DFT results

formula, symmetry, system, functional, remark, result, lab value
ordered Ge₀.₈₇₅Sn₀.₁₂₅, "P3m1, No. 156", -, MACE-MPA-0 (machine-learned potential), -, stiffness matrix element C44 30.29 GPa, -
wurtzite InSb, "P6₃mc, No. 186", starting from the wurtzite structure, PET-MAD-S 1.6 (machine-learned potential), -, stiffness matrix element C44 16.49 GPa; ν (Hill average) 0.298; empirically estimated Vickers hardness 3.078 GPa; longitudinal acoustic velocity (polycrystalline average) 3.552 km s⁻¹; polycrystalline transverse sound velocity 1.905 km s⁻¹; Debye characteristic temperature from elastic data 193.7 K, "InSb (F-43m): Poisson's ratio 0.298 (isotropic average of measured elastic constants), Knoop hardness 2.2 GPa, longitudinal speed of sound 3.59 km/s (293 K), transverse speed of sound 1.91 km/s (293 K); InSb (zinc blende, F-43m): Debye temperature 206 K (average value)"
ordered In₀.₅Sc₀.₅N, "P3m1, No. 156", -, SevenNet-0 (machine-learned potential), -, stiffness matrix element C44 42.29 GPa; ν (Hill average) 0.355; longitudinal acoustic velocity (polycrystalline average) 6.147 km s⁻¹; polycrystalline transverse sound velocity 2.911 km s⁻¹; Debye characteristic temperature from elastic data 393.0 K, -
MgZn2S3, P3m1, -, SevenNet-l3i5 (machine-learned potential), -, stiffness matrix element C44 20.83 GPa; ν (Hill average) 0.329; longitudinal acoustic velocity (polycrystalline average) 5.460 km s⁻¹; polycrystalline transverse sound velocity 2.756 km s⁻¹; Debye characteristic temperature from elastic data 332.6 K, -
ordered VSnS₃.₅Se₀.₅, "P3m1, No. 156", -, PET-OMat-S+D3(BJ) (machine-learned potential), -, stiffness matrix element C44 11.32 GPa, -
ZrGe₂N₄, "R3m, No. 160", -, PET-MAD-S 1.6 (machine-learned potential), -, stiffness matrix element C44 88.11 GPa; ν (Hill average) 0.312; longitudinal acoustic velocity (polycrystalline average) 7.116 km s⁻¹; polycrystalline transverse sound velocity 3.716 km s⁻¹; Debye characteristic temperature from elastic data 552.1 K, -
Al₄Ga₂NP₅, "P3m1, No. 156", -, PET-OMAD-S (machine-learned potential), -, stiffness matrix element C44 35.92 GPa, -
Mo₄ZrRuN₆, "P3m1, No. 156", -, MACE-MPA-0 (machine-learned potential), -, stiffness matrix element C44 132.8 GPa, -
V3AgZn8, P4/mmm, -, MACE-MPA-0 (machine-learned potential), -, stiffness matrix element C44 84.05 GPa, -
Fe9PtNi2, P4/mmm, -, EAM (force field), doubtful: it relaxed to a cell whose proportions differ from the given one's by over 8%, stiffness matrix element C44 118.8 GPa, -
PtNi3Al4, R3, -, GGA-PBEsol, -, stiffness matrix element C44 97.26 GPa, -
Fe3CdSn, R3m, -, PET-OMat-S (machine-learned potential), -, stiffness matrix element C44 30.01 GPa, -
Zn₅CdSe₆, "P3m1, No. 156", -, Stillinger-Weber (force field), -, stiffness matrix element C44 24.31 GPa, -
Ba2SrTi3O9, Pmm2, -, rigid-ion Morse (force field), doubtful, stiffness matrix element C44 127.5 GPa; ν (Hill average) 0.270; longitudinal acoustic velocity (polycrystalline average) 7.043 km s⁻¹; polycrystalline transverse sound velocity 3.956 km s⁻¹; Debye characteristic temperature from elastic data 563.6 K, -
Cu₂NiAg, "R3̄m, No. 166", -, MACE-MPA-0 (machine-learned potential), -, stiffness matrix element C44 39.39 GPa; ν (Hill average) 0.340; longitudinal acoustic velocity (polycrystalline average) 4.466 km s⁻¹; polycrystalline transverse sound velocity 2.197 km s⁻¹; Debye characteristic temperature from elastic data 309.5 K, -
Hf₇Ba₂S₁₆, "R3̄, No. 148", -, SevenNet-l3i5+D3(BJ) (machine-learned potential), -, stiffness matrix element C44 33.01 GPa; ν (Hill average) 0.322; longitudinal acoustic velocity (polycrystalline average) 4.503 km s⁻¹; polycrystalline transverse sound velocity 2.305 km s⁻¹; Debye characteristic temperature from elastic data 273.6 K, -
NaCuLu2O4, I-4m2, -, GGA-PBEsol, -, stiffness matrix element C44 56.08 GPa, -
PdNi₃, "P6̄m2, No. 187", -, EAM (force field), -, stiffness matrix element C44 42.22 GPa; ν (Hill average) 0.327; longitudinal acoustic velocity (polycrystalline average) 4.709 km s⁻¹; polycrystalline transverse sound velocity 2.386 km s⁻¹; Debye characteristic temperature from elastic data 346.4 K, -
ordered SnTe₀.₅S₀.₅, "P4/mmm, No. 123", -, rev-vdW-DF2, -, stiffness matrix element C44 15.11 GPa; ν (Hill average) 0.246; longitudinal acoustic velocity (polycrystalline average) 3.805 km s⁻¹; polycrystalline transverse sound velocity 2.209 km s⁻¹; Debye characteristic temperature from elastic data 234.8 K, -
HfAl₂PbO₆, "P4/mmm, No. 123", -, MACE-MPA-0 (machine-learned potential), -, stiffness matrix element C44 116.7 GPa; ν (Hill average) 0.249; longitudinal acoustic velocity (polycrystalline average) 6.022 km s⁻¹; polycrystalline transverse sound velocity 3.482 km s⁻¹; Debye characteristic temperature from elastic data 524.8 K, -
Cd₃Pd, "Pm3̄m, No. 221", -, r²SCAN, -, stiffness matrix element C44 44.32 GPa; ν (Hill average) 0.372; longitudinal acoustic velocity (polycrystalline average) 3.623 km s⁻¹; polycrystalline transverse sound velocity 1.637 km s⁻¹; Debye characteristic temperature from elastic data 207.7 K, -
ordered Ge₀.₅Sn₀.₅N, "R3̄m, No. 166", -, optB88-vdW, -, stiffness matrix element C44 56.12 GPa; ν (Hill average) 0.266; longitudinal acoustic velocity (polycrystalline average) 5.778 km s⁻¹; polycrystalline transverse sound velocity 3.261 km s⁻¹; Debye characteristic temperature from elastic data 451.6 K, -
alpha-AlLiO₂, -, -, SevenNet-l3i5 (machine-learned potential), -, stiffness matrix element C44 54.17 GPa; ν (Hill average) 0.236; longitudinal acoustic velocity (polycrystalline average) 8.919 km s⁻¹; polycrystalline transverse sound velocity 5.245 km s⁻¹; Debye characteristic temperature from elastic data 854.8 K, "AlLiO2 (phase not stated): Debye temperature 676 K (calorimetric, low-temperature heat capacity)"
ordered Hg₀.₅Mg₀.₅Se₀.₅Te₀.₅, "R3m, No. 160", -, GGA-PBE, doubtful, stiffness matrix element C44 10.92 GPa; ν (Hill average) 0.352; longitudinal acoustic velocity (polycrystalline average) 3.119 km s⁻¹; polycrystalline transverse sound velocity 1.491 km s⁻¹; Debye characteristic temperature from elastic data 156.6 K, -
InAl3Sb4, P-4m2, -, PET-MAD-S 1.6 (machine-learned potential), -, stiffness matrix element C44 32.29 GPa, -
ordered PtAs₁.₇₅Sb₀.₂₅, "R3, No. 146", -, MACE-MPA-0 (machine-learned potential), -, stiffness matrix element C44 69.20 GPa; ν (Hill average) 0.289; longitudinal acoustic velocity (polycrystalline average) 4.539 km s⁻¹; polycrystalline transverse sound velocity 2.472 km s⁻¹; Debye characteristic temperature from elastic data 307.3 K, -
CsCl-type AgSc, -, -, optB88-vdW, -, stiffness matrix element C44 43.54 GPa; ν (Hill average) 0.333; longitudinal acoustic velocity (polycrystalline average) 4.465 km s⁻¹; polycrystalline transverse sound velocity 2.236 km s⁻¹; Debye characteristic temperature from elastic data 274.1 K, -
Ni₂PtPd, "P4mm, No. 99", -, EAM (force field), -, stiffness matrix element C44 88.88 GPa; ν (Hill average) 0.362; longitudinal acoustic velocity (polycrystalline average) 4.427 km s⁻¹; polycrystalline transverse sound velocity 2.058 km s⁻¹; Debye characteristic temperature from elastic data 295.1 K, -
Zn₃Cd₃Se₂Te₄, "P3m1, No. 156", -, PET-MAD-S 1.6 (machine-learned potential), -, stiffness matrix element C44 14.33 GPa, -
GaB₂P₃, "P3m1, No. 156", -, PET-MAD-S 1.6 (machine-learned potential), -, stiffness matrix element C44 90.02 GPa, -
Ge₅Sn₇, "P3m1, No. 156", -, MACE-MPA-0 (machine-learned potential), -, stiffness matrix element C44 11.85 GPa; ν (Hill average) 0.348; empirically estimated Vickers hardness 2.255 GPa; longitudinal acoustic velocity (polycrystalline average) 3.424 km s⁻¹; polycrystalline transverse sound velocity 1.651 km s⁻¹; Debye characteristic temperature from elastic data 177.5 K, -
Al₂NP, "P3m1, No. 156", -, LDA, doubtful, stiffness matrix element C44 50.59 GPa; ν (Hill average) 0.288; empirically estimated Vickers hardness 8.942 GPa; longitudinal acoustic velocity (polycrystalline average) 8.433 km s⁻¹; polycrystalline transverse sound velocity 4.598 km s⁻¹; Debye characteristic temperature from elastic data 623.8 K, -